Computed values

Task: estimate the DFT-LDA result for sinoite (disilicon dinitride oxide).
Answer: unit cell dimension a 8.887 angstrom, cell length b 5.495 angstrom and cell length c 4.844 angstrom
In experiments on Si2N2O (Cmc21), a = 8.843, b = 5.473, c = 4.835 Å (diffraction, on the paper's own axes).

Task: estimate the GGA-PBE result for TaNbC2 (P3m1).
Answer: unit cell dimension a 3.055 angstrom and cell length c 5.756 angstrom

Task: estimate the GGA-PBEsol result for RuNbO₄ (Cmmm, #65).
Answer: unit cell dimension a 6.493 angstrom, cell length b 6.594 angstrom and cell length c 3.093 angstrom

Q: What does GGA-PBEsol give for CoNi₂Si₆ (Immm, #71)?
A: The unit cell dimension a is 3.782 angstrom, the cell length b is 5.333 angstrom and the cell length c is 11.35 angstrom.

Task: estimate the GGA-PBE result for C15 ScCo₂.
Answer: unit cell dimension a 6.901 angstrom
Experimentally, it has a = 6.928 Å (MgCu2 type).

Q: What does GGA-PBEsol give for a Ti_Ga center in ordered Sc₀.₅In₀.₂₅Ga₀.₂₅N (P2₁/m, #11) (substituted fraction x = 1/4)?
A: The unit cell dimension a is 5.444 angstrom, the cell length b is 3.154 angstrom, the cell length c is 10.46 angstrom, the ⟨d⟩ from the doped site to its 6 NNs is 2.140 angstrom and the change in cell volume per atom is -0.201 %.

Q: What does GGA-PBEsol give for an ultrathin sheet of Al₆Se₅S?
A: The unit cell dimension a is 6.393 angstrom, the avg. NN distance r_NN is 2.406 angstrom, the thickness excluding van der Waals radii is 4.979 angstrom and the Al–neighbour distance averaged over the 4 closest atoms is 2.466 angstrom.

Q: What does PBE+D3(BJ) give for an O_S center (site 2 of 2) in 4H-tin disulfide (substituted fraction x = 1/16)?
A: The unit cell dimension a is 3.637 angstrom, the cell length c is 11.64 angstrom, the ⟨d⟩ from the doped site to its 3 NNs is 2.205 angstrom and the change in cell volume per atom is -1.557 %.

Q: What does GGA-PBE give for V substituting for Ge in SiGeO4 (Pnc2) (1 in 4)?
A: The unit cell dimension a is 4.715 angstrom, the cell length b is 4.261 angstrom, the cell length c is 5.230 angstrom, the ⟨d⟩ from the doped site to its 6 NNs is 1.925 angstrom and the change in cell volume per atom is 0.721 %.

Task: estimate the r2SCAN meta-GGA result for Y substituting for Sc (next to 1 Cu, 3 Ir and 4 Zn) in Sc4IrCuZn2 (R-3m) (1 in 16).
Answer: unit cell dimension a 4.652 angstrom, cell length c 22.76 angstrom, ⟨d⟩ from the doped site to its 8 NNs 2.929 angstrom and change in cell volume per atom 1.415 %

Q: What does GGA-PBE give for a Cl_S center in cadmium sulphide (CdS) (P3̄m1, #164) (substituted fraction x = 1/18)?
A: The unit cell dimension a is 3.887 angstrom, the cell length c is 6.537 angstrom, the ⟨d⟩ from the doped site to its 6 NNs is 2.935 angstrom and the change in cell volume per atom is 1.142 %.

Q: What does GGA-PBE give for HfWC (P3m1)?
A: The unit cell dimension a is 3.122 angstrom, the cell length c is 5.030 angstrom, the D_calc is 14.65 g/cm3, the avg. NN distance r_NN is 2.191 angstrom and the separation of the closest pair of atoms is 2.159 angstrom.

Q: What does PBE+D3(BJ) give for a Sb_Se center (site 1 of 3) in Se₅S (C2, #5) (substituted fraction x = 1/30)?
A: The unit cell dimension a is 12.17 angstrom, the cell length b is 4.113 angstrom, the cell length c is 6.955 angstrom, the ⟨d⟩ from the doped site to its 2 NNs is 2.608 angstrom and the change in cell volume per atom is -0.744 %.

Q: What does GGA-PBE give for stannite CZTS?
A: The unit cell dimension a is 5.468 angstrom and the cell length c is 10.95 angstrom.
Experiment gives it a = 5.434, c = 10.856 Å (single crystal, single-crystal diffraction).

Q: What does r2SCAN meta-GGA give for a C_N center (site 1 of 8) in ordered Sn₀.₅Ge₁.₅SiN₄ (Pm, #6) (6.25% C-doped)?
A: The unit cell dimension a is 7.972 angstrom, the cell length b is 3.069 angstrom, the cell length c is 8.145 angstrom, the ⟨d⟩ from the doped site to its 3 NNs is 1.939 angstrom and the change in cell volume per atom is 1.095 %.

Task: estimate the GGA-PBE result for ordered Sn₁.₅Ge₁.₅N₄ (Pm, #6).
Answer: unit cell dimension a 8.491 angstrom, cell length b 3.283 angstrom and cell length c 8.535 angstrom

Task: estimate the GGA-PBEsol result for a Sb_Ta center (6-fold site) in Ta₂NbN₃ (P6̄2c, #190) (substituted fraction x = 1/12).
Answer: unit cell dimension a 5.213 angstrom, cell length c 5.857 angstrom, ⟨d⟩ from the doped site to its 6 NNs 2.316 angstrom and change in cell volume per atom 2.282 %

Task: estimate the GGA-PBE result for a Ga_Si center (site 1 of 4) in ordered Sn₀.₃Ge₀.₃Si₀.₄ (Imm2, #44) (12.5% Ga-doped).
Answer: unit cell dimension a 4.168 angstrom, cell length b 4.141 angstrom, cell length c 30.08 angstrom, ⟨d⟩ from the doped site to its 4 NNs 2.574 angstrom and change in cell volume per atom 0.672 %

Task: estimate the GGA-PBE result for WCrB8 (C2/m).
Answer: unit cell dimension a 7.474 angstrom, cell length b 2.926 angstrom and cell length c 7.444 angstrom

Q: What does GGA-PBE give for wurtzite ZnS (P63mc)?
A: The unit cell dimension a is 3.846 angstrom, the cell length c is 6.307 angstrom, the D_calc is 4.005 g/cm3, the avg. NN distance r_NN is 2.357 angstrom and the Zn–neighbour distance averaged over the 4 closest atoms is 2.359 angstrom.
Experiment gives it a = 3.814, c = 6.258 Å (wurtzite, metastable phase, stable above 1020 C) and a density of 4.09 g/cm³ (wurtzite 2H, X-ray density).

Task: estimate the PBE+D3(BJ) result for a Pb_In center in ordered In₀.₅Ga₀.₅Se (P6̄m2, #187) (substituted fraction x = 1/8).
Answer: unit cell dimension a 3.919 angstrom, cell length c 16.32 angstrom, ⟨d⟩ from the doped site to its 4 NNs 2.828 angstrom and change in cell volume per atom 1.359 %

Q: What does GGA-PBE give for Pt₂PdAu (Pmm2, #25)?
A: The unit cell dimension a is 2.787 angstrom, the cell length b is 4.780 angstrom, the cell length c is 4.843 angstrom, the D_calc is 17.85 g/cm3, the avg. NN distance r_NN is 2.776 angstrom and the Pt–neighbour distance averaged over the 12 closest atoms is 2.837 angstrom.

Task: estimate the rev-vdW-DF2 result for PbGe₃SSe₃ (Pm, #6).
Answer: unit cell dimension a 4.413 angstrom, cell length b 3.929 angstrom, cell length c 11.13 angstrom, D_calc 5.971 g/cm3, avg. NN distance r_NN 2.561 angstrom and β (conventional cell) 90.36 deg

Q: What does r2SCAN meta-GGA give for ordered Ga₀.₇₅Al₀.₂₅As₀.₇₅Sb₀.₂₅ (Pmm2, #25)?
A: The unit cell dimension a is 4.095 angstrom, the cell length b is 4.100 angstrom and the cell length c is 11.55 angstrom.